DFT-HSE06 gives Mg2Rh (space group P-3m1, #164) a N(E) within ~0.2 eV of EF of 0.384 states/eV per atom. rVV10 predicts that ordered Zr0.5Ti0.5Te2 (space group P2/m, #10) (+1.8% shear strain between [010] and [100]) (remark: without LO-TO splitting) has a highest-frequency Γ mode without LO–TO splitting of 230 cm^-1. DFT-PBEsol predicts that CsLuSe2 (space group P-3m1, #164) has a computed band gap Eg of 1.7 eV. PET-OMat-S (machine-learned potential) predicts that Zr3In2Al (space group P4/mmm, #123) has a modulus of rigidity (Hill average) of 46.09 GPa, a polycrystalline Young's modulus (Hill) of 118.9 GPa, an elastic modulus C11 of 151.0 GPa, an elastic modulus C12 of 56.68 GPa, an elastic modulus C13 of 73.36 GPa and an elastic modulus C33 of 140.7 GPa. DFT (LDA) predicts that GaTaO4 (space group Cmmm, #65) (+2% uniaxial strain along [100]) has a computed band gap Eg of 1.6 eV. Experimentally, unstrained GaTaO4 (P2/c) has a band gap of 4.61 eV (powder, diffuse reflectance). DFT-PBEsol predicts that Na2GeBr4 (space group Cmmm, #65) has an E_form of -1.3 eV atom⁻¹. DFT-r2SCAN gives Mg4BeCdTe6 (space group Cm, #8) an E_form of -0.9 eV atom⁻¹. PET-OMat-S (machine-learned potential) predicts that SrPdNi4 (space group P-6m2, #187) has a bulk elastic modulus of 109 GPa. DFT-PBEsol gives ordered BaSe0.5S0.25Te0.25 (space group Pmmm, #47) an isotropic aggregate VP of 3.691 km s⁻¹, a polycrystalline transverse sound velocity of 2.094 km s⁻¹ and a Debye temperature ΘD from the average sound velocity of 210.1 K. DFT-r2SCAN predicts that Pb4CdS3Se2 (space group I4mm) (+0.75% biaxial strain in the (110) plane) has a V/N of 27 Å^3/atom. PET-OMAD-S (machine-learned potential) gives SrYAgS2Se (space group Cmcm, #63) an E_form of -1.6 eV atom⁻¹. optB86b-vdW gives Hg3STe2 (space group Cc, #9) (remark: doubtful: it includes the strain energy of another functional's geometry) an E_form of -0.1 eV atom⁻¹. DFT-PBEsol predicts that ordered HgS0.4Se0.4Te0.2 (space group R3m, #160) has an elastic modulus C44 of 11.83 GPa, a Hill-averaged Poisson ratio of 0.374, an isotropic aggregate VP of 2.977 km s⁻¹, a polycrystalline transverse sound velocity of 1.336 km s⁻¹ and a Debye temperature ΘD from the average sound velocity of 146.9 K. B3LYP+SOC gives ordered PbS0.25Se0.25Te0.5 (space group R-3m, #166) a computed band gap Eg of 0.7 eV. DFT-PBEsol predicts that CuNiBi2In8 (space group I4/mmm, #139) has a bulk elastic modulus of 54 GPa. PET-MAD-S 1.6 (machine-learned potential) predicts that ZrRhPdAg (space group Pmmm) (remark: without LO-TO splitting) has a highest-frequency Γ mode without LO–TO splitting of 205 cm^-1.